First-principles data

Crystal	Space group	Method	Result	experiment
Ce2O2Te	I4/mmm	r2SCAN meta-GGA	wavenumber shift per unit pressure of the highest-lying mode 5.4 cm-1/GPa; mode Grüneisen parameter γ of the highest optical phonon 0.89; lowest Grüneisen parameter among modes from 50 cm-1 upward 0.4; K 69 GPa	-
hexagonal Co$_{2}$ITb$_{2}$	P6$_{3}$/mmc, no. 194	r2SCAN meta-GGA	wavenumber shift per unit pressure of the highest-lying mode -0.2 cm-1/GPa; mode Grüneisen parameter γ of the highest optical phonon -0.04; lowest Grüneisen parameter among modes from 50 cm-1 upward -0.04; K 59 GPa	-
triclinic In$_{2}$O$_{5}$P	P-1, no. 2	r2SCAN meta-GGA	wavenumber shift per unit pressure of the highest-lying mode 2.3 cm-1/GPa; mode Grüneisen parameter γ of the highest optical phonon 0.20; lowest Grüneisen parameter among modes from 50 cm-1 upward 0.2; K 94 GPa	-
Hf2N2S	Immm	r2SCAN meta-GGA	wavenumber shift per unit pressure of the highest-lying mode 5.6 cm-1/GPa; mode Grüneisen parameter γ of the highest optical phonon 1.16; lowest Grüneisen parameter among modes from 50 cm-1 upward -2.6; K 141 GPa	-
orthorhombic CaCu$_{2}$O$_{3}$	Pmmn, no. 59	r2SCAN meta-GGA	wavenumber shift per unit pressure of the highest-lying mode 2.7 cm-1/GPa; mode Grüneisen parameter γ of the highest optical phonon 0.27; lowest Grüneisen parameter among modes from 50 cm-1 upward -0.8; K 65 GPa	-
tetragonal Cu$_{3}$Ti$_{2}$	P4/nmm, no. 129	r2SCAN meta-GGA	wavenumber shift per unit pressure of the highest-lying mode 3.1 cm-1/GPa; mode Grüneisen parameter γ of the highest optical phonon 1.44; lowest Grüneisen parameter among modes from 50 cm-1 upward 1.3; K 150 GPa	-
orthorhombic BeTe$_{2}$Zn	Pmn2$_{1}$, no. 31	r2SCAN+rVV10	wavenumber shift per unit pressure of the highest-lying mode 10.7 cm-1/GPa; mode Grüneisen parameter γ of the highest optical phonon 1.23; lowest Grüneisen parameter among modes from 50 cm-1 upward -0.9; K 56 GPa	-
LaSiBO5	P31	r2SCAN meta-GGA	wavenumber shift per unit pressure of the highest-lying mode 4.0 cm-1/GPa; mode Grüneisen parameter γ of the highest optical phonon 0.50; K 143 GPa	-
monoclinic ordered AgGaSe$_{0.5}$S$_{1.5}$	C2, no. 5	r2SCAN meta-GGA	wavenumber shift per unit pressure of the highest-lying mode 7.7 cm-1/GPa; mode Grüneisen parameter γ of the highest optical phonon 1.42; lowest Grüneisen parameter among modes from 50 cm-1 upward 0.61; K 65 GPa	-
cubic As$_{6}$Ir$_{7}$Mg$_{4}$	Im-3m, no. 229	r2SCAN meta-GGA	wavenumber shift per unit pressure of the highest-lying mode 2.9 cm-1/GPa; mode Grüneisen parameter γ of the highest optical phonon 1.78; lowest Grüneisen parameter among modes from 50 cm-1 upward 1.67; K 173 GPa	-
cubic Hf$_{2}$Mn	Fd-3m, no. 227	r2SCAN meta-GGA	wavenumber shift per unit pressure of the highest-lying mode 2.8 cm-1/GPa; mode Grüneisen parameter γ of the highest optical phonon 1.24; lowest Grüneisen parameter among modes from 50 cm-1 upward 0.5; K 98 GPa	-
hexagonal ErPdTl	P-62m, no. 189	r2SCAN meta-GGA	wavenumber shift per unit pressure of the highest-lying mode 2.7 cm-1/GPa; mode Grüneisen parameter γ of the highest optical phonon 1.80; lowest Grüneisen parameter among modes from 50 cm-1 upward 1.3; K 94 GPa	-
NaSrAs	P-62m	r2SCAN+rVV10	wavenumber shift per unit pressure of the highest-lying mode 7.0 cm-1/GPa; mode Grüneisen parameter γ of the highest optical phonon 1.23; lowest Grüneisen parameter among modes from 50 cm-1 upward 0.9; K 39 GPa	-
orthorhombic Au$_{3}$Hf	Pmmn, no. 59	r2SCAN meta-GGA	wavenumber shift per unit pressure of the highest-lying mode 2.1 cm-1/GPa; mode Grüneisen parameter γ of the highest optical phonon 2.30; lowest Grüneisen parameter among modes from 50 cm-1 upward 1.7; K 167 GPa	-
TmAsS	Pnma	r2SCAN meta-GGA	wavenumber shift per unit pressure of the highest-lying mode 4.6 cm-1/GPa; mode Grüneisen parameter γ of the highest optical phonon 1.60; lowest Grüneisen parameter among modes from 50 cm-1 upward 1.1; K 95 GPa	-
Zn3In2S6	P3m1	r2SCAN+rVV10	wavenumber shift per unit pressure of the highest-lying mode 5.7 cm-1/GPa; mode Grüneisen parameter γ of the highest optical phonon 0.97; lowest Grüneisen parameter among modes from 50 cm-1 upward -0.2; K 68 GPa	-
Hf6CoGa2	P-62m	r2SCAN meta-GGA	wavenumber shift per unit pressure of the highest-lying mode 1.9 cm-1/GPa; mode Grüneisen parameter γ of the highest optical phonon 1.09; lowest Grüneisen parameter among modes from 50 cm-1 upward 0.5; K 127 GPa	-
olivine-type GdGeNaO$_{4}$	-	r2SCAN meta-GGA	wavenumber shift per unit pressure of the highest-lying mode 4.6 cm-1/GPa; mode Grüneisen parameter γ of the highest optical phonon 0.51; lowest Grüneisen parameter among modes from 50 cm-1 upward -0.3; K 92 GPa	-
La3Pt4Zn4	Immm	r2SCAN meta-GGA	wavenumber shift per unit pressure of the highest-lying mode 3.3 cm-1/GPa; mode Grüneisen parameter γ of the highest optical phonon 1.75; lowest Grüneisen parameter among modes from 50 cm-1 upward 0.7; K 101 GPa	-
HoCr2Si2	#139	r2SCAN meta-GGA	wavenumber shift per unit pressure of the highest-lying mode 6.3 cm-1/GPa; mode Grüneisen parameter γ of the highest optical phonon 1.57; lowest Grüneisen parameter among modes from 50 cm-1 upward 1.2; K 103 GPa	-
tetragonal lanthanum nickel borocarbide (LaNi$_{2}$B$_{2}$C)	I4/mmm, no. 139	r2SCAN meta-GGA	wavenumber shift per unit pressure of the highest-lying mode 5.8 cm-1/GPa; mode Grüneisen parameter γ of the highest optical phonon 0.81; lowest Grüneisen parameter among modes from 50 cm-1 upward 0.81; K 173 GPa	-
cubic Be$_{3}$Se$_{4}$Zn	P-43m, no. 215	r2SCAN meta-GGA	wavenumber shift per unit pressure of the highest-lying mode 8.0 cm-1/GPa; mode Grüneisen parameter γ of the highest optical phonon 1.10; lowest Grüneisen parameter among modes from 50 cm-1 upward -0.3; K 76 GPa	-
cubic GeNi$_{4}$O$_{8}$Ti	F-43m, no. 216	r2SCAN+U	wavenumber shift per unit pressure of the highest-lying mode 4.4 cm-1/GPa; mode Grüneisen parameter γ of the highest optical phonon 1.15; lowest Grüneisen parameter among modes from 50 cm-1 upward 0.05; K 201 GPa	-
hexagonal Ga$_{2}$LaRh$_{3}$	P6/mmm, no. 191	r2SCAN meta-GGA	wavenumber shift per unit pressure of the highest-lying mode 4.0 cm-1/GPa; mode Grüneisen parameter γ of the highest optical phonon 2.15; lowest Grüneisen parameter among modes from 50 cm-1 upward -2.0; K 151 GPa	-
monoclinic MnN$_{2}$Se$_{2}$	C2/m, no. 12	r2SCAN+rVV10	wavenumber shift per unit pressure of the highest-lying mode -4.6 cm-1/GPa; mode Grüneisen parameter γ of the highest optical phonon -0.02; K 12 GPa	-
monoclinic Br$_{2}$Cu$_{2}$O$_{6}$Sr$_{2}$Te	P2$_{1}$/c, no. 14	r2SCAN meta-GGA	wavenumber shift per unit pressure of the highest-lying mode 6.4 cm-1/GPa; mode Grüneisen parameter γ of the highest optical phonon 0.46; lowest Grüneisen parameter among modes from 50 cm-1 upward 0.12; K 50 GPa	-
tetragonal ordered CdSn$_{0.5}$Ge$_{0.5}$P$_{2}$	I-4, no. 82	r2SCAN meta-GGA	wavenumber shift per unit pressure of the highest-lying mode 7.5 cm-1/GPa; mode Grüneisen parameter γ of the highest optical phonon 1.41; lowest Grüneisen parameter among modes from 50 cm-1 upward -1.3; K 69 GPa	-
epsilon-tricopper antimonide	-	r2SCAN meta-GGA	wavenumber shift per unit pressure of the highest-lying mode 2.7 cm-1/GPa; mode Grüneisen parameter γ of the highest optical phonon 1.22; K 91 GPa	-
2H-silver cobalt oxide	P6$_{3}$/mmc, no. 194	r2SCAN+U	wavenumber shift per unit pressure of the highest-lying mode 4.7 cm-1/GPa; mode Grüneisen parameter γ of the highest optical phonon 1.27; lowest Grüneisen parameter among modes from 50 cm-1 upward -0.8; K 185 GPa	-
2H-molybdenum diselenide	-	r2SCAN+rVV10	wavenumber shift per unit pressure of the highest-lying mode 2.2 cm-1/GPa; mode Grüneisen parameter γ of the highest optical phonon 0.24; lowest Grüneisen parameter among modes from 50 cm-1 upward 0.17; K 39 GPa	bulk modulus = 45.7 GPa (2H, high-pressure X-ray diffraction)
rhombohedral ordered Sn$_{0.125}$Ge$_{0.875}$Te	R3m, no. 160	r2SCAN+rVV10	wavenumber shift per unit pressure of the highest-lying mode 1.1 cm-1/GPa; mode Grüneisen parameter γ of the highest optical phonon 0.21; lowest Grüneisen parameter among modes from 50 cm-1 upward -1.7; K 34 GPa	-
tetragonal ordered Ge$_{0.25}$Si$_{0.75}$	P-4m2, no. 115	r2SCAN meta-GGA	wavenumber shift per unit pressure of the highest-lying mode 6.1 cm-1/GPa; mode Grüneisen parameter γ of the highest optical phonon 1.12; lowest Grüneisen parameter among modes from 50 cm-1 upward -1.4; K 91 GPa	-